GGA-PBEsol gives tetragonal chromium monoboride (at 15 GPa) an average volume per atom of 8 Å³ per atom. When CrB (Cmcm) at ambient pressure is measured, the volume is 8.50 Å³/atom (diffraction).
GGA-PBEsol gives HfMoSi2C4 (P3m1) a ΔHf of 0.2 eV per atom.